Computed values

We ran DFT-PBEsol on hexagonal SrO (strontia) in P6_3mc, no. 186 (lattice fixed to that of BaO) (remark: doubtful: two programs disagree under PBEsol) and found that its static dielectric constant is 12.4. Measurements on unstrained SrO (Fm-3m) find a static permittivity of 13.3 (273 K, dielectric measurement at 2 MHz).
When FrRbK2OI2 in I4mm is calculated with DFT-r2SCAN (remark: doubtful: two programs disagree under PBEsol), the mean distance from the Fr site to its first shell of neighbours is 2.844 Å.